Computed values

[r2SCAN, from the optical spectrum] NbMoTe4 (space group P-6m2), wavelength: 3540, thickness: 10: free-carrier plasma frequency ω_p = 1.98 eV
[r2SCAN, from the optical spectrum] tetragonal FeMoTa4 (space group P4/mmm): free-carrier plasma frequency ω_p = 5.05 eV
[PBEsol, from the optical spectrum] GaNb3N4 (space group Pm-3m), wavelength: 800, thickness: 10: free-carrier plasma frequency ω_p = 8.19 eV
[r2SCAN+rVV10, from the optical spectrum] tetragonal AlTh4Ge (space group I422): free-carrier plasma frequency ω_p = 4.10 eV
[r2SCAN, from the optical spectrum] rhombohedral PdRh3La6 (space group R3), wavelength: 633, thickness: 10: free-carrier plasma frequency ω_p = 1.59 eV
[PBEsol, from the optical spectrum] cubic InPdLi2 (space group F-43m), wavelength: 532, thickness: 10: free-carrier plasma frequency ω_p = 7.22 eV
[r2SCAN, from the optical spectrum] Ti5In2Sb (space group I4/mcm), wavelength: 633, thickness: 10: free-carrier plasma frequency ω_p = 1.69 eV
[r2SCAN, from the optical spectrum] TaW4 (space group I4/m): free-carrier plasma frequency ω_p = 6.72 eV
[r2SCAN, from the optical spectrum] rhombohedral Zn3CoMg2 (space group R-3m): free-carrier plasma frequency ω_p = 3.70 eV
[r2SCAN, from the optical spectrum] orthorhombic AlCr5V6 (space group Immm): free-carrier plasma frequency ω_p = 3.49 eV
[PBEsol, from the optical spectrum] orthorhombic Ga2Pd2Ca3 (space group Pbcm), wavelength: 633, thickness: 10: free-carrier plasma frequency ω_p = 2.30 eV
[r2SCAN+rVV10, from the optical spectrum] orthorhombic ZnY4Te3 (space group Cmmm): free-carrier plasma frequency ω_p = 2.48 eV
[r2SCAN, from the optical spectrum] orthorhombic PdTe4 (space group Pmna): free-carrier plasma frequency ω_p = 2.98 eV
[r2SCAN, from the optical spectrum] A15 V3As: free-carrier plasma frequency ω_p = 2.40 eV
[r2SCAN, from the optical spectrum] DySb (space group Fm-3m): free-carrier plasma frequency ω_p = 2.35 eV
[PBEsol, from the optical spectrum] hexagonal Ta3KS6 (space group P-62m), wavelength: 555, thickness: 200: free-carrier plasma frequency ω_p = 2.49 eV
[r2SCAN, from the optical spectrum] orthorhombic Al6Fe5 (space group Immm): free-carrier plasma frequency ω_p = 2.23 eV
[r2SCAN+rVV10, from the optical spectrum] monoclinic Ho3Ca2Se6 (space group C2/m): free-carrier plasma frequency ω_p = 2.92 eV
[r2SCAN, from the optical spectrum] hexagonal GaZnBa (space group P-6m2): free-carrier plasma frequency ω_p = 4.29 eV
[r2SCAN, from the optical spectrum] D019 Ti3Ga (space group P63/mmc): free-carrier plasma frequency ω_p = 2.47 eV
[PBEsol, from the optical spectrum] orthorhombic SnNi2Tm6 (space group Immm), wavelength: 633, thickness: 10: free-carrier plasma frequency ω_p = 1.72 eV
[r2SCAN, from the optical spectrum] AlB2-type VB2 (space group P6/mmm): free-carrier plasma frequency ω_p = 6.16 eV
[r2SCAN, from the optical spectrum] orthorhombic Pd2NiCa2 (space group Immm): free-carrier plasma frequency ω_p = 3.41 eV
[r2SCAN, from the optical spectrum] cubic CoVSb (space group F-43m): free-carrier plasma frequency ω_p = 1.87 eV
[r2SCAN, from the optical spectrum] 2H-TaTe2 (space group P63/mmc): free-carrier plasma frequency ω_p = 2.25 eV; vs observed: TaTe2 (C2/m): plasma energy 2.83 eV (in the basal plane, 300 K, ab-plane reflectance)
[r2SCAN, from the optical spectrum] thiospinel Cr2CuS4: free-carrier plasma frequency ω_p = 1.71 eV
[r2SCAN, from the optical spectrum] orthorhombic PbFe3 (space group Pmmn): free-carrier plasma frequency ω_p = 4.65 eV
[r2SCAN, from the optical spectrum] monoclinic AlCo4Fe (space group C2/m): free-carrier plasma frequency ω_p = 5.91 eV
[r2SCAN+rVV10, from the optical spectrum] ScHfSb (space group P4/nmm): free-carrier plasma frequency ω_p = 3.44 eV
[r2SCAN, from the optical spectrum] cubic Nb3HfC4 (space group Pm-3m): free-carrier plasma frequency ω_p = 6.74 eV
[PBEsol, from the optical spectrum] orthorhombic ZnCo2Y2 (space group Immm), wavelength: 555, thickness: 200: free-carrier plasma frequency ω_p = 2.73 eV
[r2SCAN+rVV10, from the optical spectrum] Na3Cd5 (space group I-4m2): free-carrier plasma frequency ω_p = 5.39 eV